DFT results

## FeLi₆Cl₈ Suzuki phase
DFT (PBE) results
D_calc: 2.300 g/cm3
mean distance to the closest neighbouring atom: 2.535 Å
unit cell dimension a: 10.32 Å
average of the 6 shortest interatomic distances from the Fe site: 2.482 Å
experiment: a = 10.311 Å (neutron powder diffraction)